Task: estimate the r²SCAN result for NaAlO2 (space group No. 122).
Answer: volume 12.1 Å³ per atom

Q: What does AM05 give for CaWO4 (space group I41/a) (+2% uniaxial strain along [001])?
A: The volume is 13.2 Å³ per atom.
Experiment gives unstrained CaWO4 (I41/a) a volume of 13.03 Å³/atom (diffraction).